Simulation summary

Q: What does r²SCAN+rVV10 give for TiSb2 in Pnma?
A: The compression modulus is 93 GPa.
In experiments on TiSb2 (CuAl2-type, I4/mcm), the bulk modulus is 91 GPa (resonant ultrasound spectroscopy).